{"formula": "La1 Li1 Ni1 Si1", "sg": "F-43m, cubic", "xc": "r²SCAN", "remark": "doubtful: the cell is unstable against strain in DFT", "elastic constant C11 [GPa]": 165.2, "elastic constant C12 [GPa]": 46.26, "elastic constant C44 [GPa]": -48.17}
{"formula": "Mn1 Ta1 Ti1", "sg": "Imma, orthorhombic", "case": "on the lattice of TaVMn", "xc": "PBEsol", "density of states within about 0.2 eV of the Fermi level [states/eV per atom]": 0.725}
{"formula": "Pb2Mg4SSe5", "sg": "P3m1", "xc": "HSE06", "computed smallest direct gap [eV]": 1.984, "hole mass (harmonic mean over directions) [m_e]": 1.311}
{"formula": "C1 O2", "sg": "P42/mnm, tetragonal", "xc": "DD-r2SCANH", "computed band gap [eV]": 11.94}
{"formula": "Pd1 V5", "sg": "P4/mmm, tetragonal", "xc": "CHGNet 0.3.0 (machine-learned potential)", "volume [Å³ per atom]": 13.8}
{"formula": "Al3 Ni1 Pt1 Rh1", "sg": "P4mm, tetragonal", "case": "-1.2% uniaxial strain along [110]", "xc": "HISS+SOC", "density of states within about 0.2 eV of the Fermi level [states/eV per atom]": 0.222, "energy relative to the unstrained cell [meV/atom]": 1.446, "uniaxial stress, positive in tension [GPa]": -2.278}
{"formula": "As1 B4 N1 P2", "sg": "Pmm2, orthorhombic", "xc": "SevenNet-l3i5 (machine-learned potential)", "remark": "doubtful: it relaxed to a cell whose proportions differ from the given one's by over 8%", "lowest optical phonon at the zone centre (negative if imaginary) [cm⁻¹]": -588.4}
{"formula": "Bi1 In2 Ni3", "sg": "P6/mmm, hexagonal", "case": "P6/mmm order with 67% unlike pairs", "xc": "r²SCAN", "remark": "doubtful: a label or description may not fit the structure that was computed", "density of states within about 0.4 eV of the Fermi level [states/eV per atom]": 0.644, "energy relative to the P-6m2 order [meV/atom]": 28.32}
{"formula": "BaGe5", "sg": "P6/mmm", "xc": "r²SCAN", "density [g/cm³]": 6.042, "mean distance to the nearest neighbour [Å]": 2.765, "lattice constant a [Å]": 4.802, "lattice constant c [Å]": 6.889, "mean distance from the Ge site to its first shell of neighbours [Å]": 2.894}
{"formula": "C1 Mn2 N2 O2", "sg": "C2/m, monoclinic", "xc": "rev-vdW-DF2", "volume [Å³ per atom]": 10.2}
{"formula": "Yb2O2Te", "sg": "P-3m1", "case": "at 3 GPa", "xc": "LAK", "volume [Å³ per atom]": 17.9}
{"formula": "Ba2 Br1 Na1 O6", "sg": "Fm-3m, cubic", "xc": "LDA", "shear modulus (Hill average) [GPa]": 65.23, "Young's modulus (Hill average) [GPa]": 162.0, "elastic constant C11 [GPa]": 192.2, "elastic constant C12 [GPa]": 60.44, "elastic constant C44 [GPa]": 64.82}
{"formula": "Chevrel-phase UMo6S8", "xc": "PET-OMat-S (machine-learned potential)", "lowest optical phonon at the zone centre (negative if imaginary) [cm⁻¹]": 55.03}
{"formula": "Hg1 Pb3 S1 Te3", "sg": "R3m, rhombohedral", "xc": "MACE-MPA-0 (machine-learned potential)", "volume [Å³ per atom]": 31.9}
{"formula": "O10 Si3 Sr4", "sg": "I4/mmm, tetragonal", "xc": "SevenNet-0 (machine-learned potential)", "remark": "without LO-TO splitting", "highest zone-center phonon frequency [cm⁻¹]": 646}
{"formula": "S", "sg": "C2/c, monoclinic", "case": "at 1.5 GPa", "xc": "rev-vdW-DF2", "volume [Å³ per atom]": 22.2, "lab value": "S (C2/c) at ambient pressure: volume = 24.55 Å³/atom (163 K, diffraction)"}
{"formula": "Pb2Zn3S2Se3", "sg": "Imm2", "xc": "HSE06", "computed smallest direct gap [eV]": 1.611}
{"formula": "Br5 Rb2 V1", "sg": "I4mm, tetragonal", "case": "-2.4% uniaxial strain along [001]", "xc": "mBEEF", "spin polarisation near the Fermi level [%]": 100, "largest spin moment on one atom [μB]": 2.066}
{"formula": "Ge1 Pt1 Sr2", "sg": "R3m, rhombohedral", "xc": "PBEsol", "formation energy [eV per atom]": -0.71}
{"formula": "Cl6 Cs1 Ta1", "sg": "F-43m, cubic", "xc": "RS-DDH", "computed smallest direct gap [eV]": 6.007}
{"formula": "Sn5Ge3O8", "sg": "P4mm", "case": "P4mm order with 33% unlike pairs", "xc": "rev-vdW-DF2", "formation energy [eV per atom]": -1.35}
{"formula": "S4 Sb3", "sg": "R-3m, rhombohedral", "xc": "rVV10+SOC", "density of states within about 0.2 eV of the Fermi level [states/eV per atom]": 0.378}
{"formula": "Ba2 S5 Y2", "sg": "Ima2, orthorhombic", "xc": "PBEsol", "density [g/cm³]": 3.844, "mean distance to the nearest neighbour [Å]": 2.700, "lattice constant a [Å]": 19.42, "lattice constant b [Å]": 7.605, "lattice constant c [Å]": 7.171, "mean distance from the Y site to its first shell of neighbours [Å]": 2.636}
{"formula": "Au1 Ga12 Pt1 Sr2", "sg": "I4/mmm, tetragonal", "case": "+2% biaxial strain in the (100) plane", "xc": "TASK", "computed band gap [eV]": 0.00}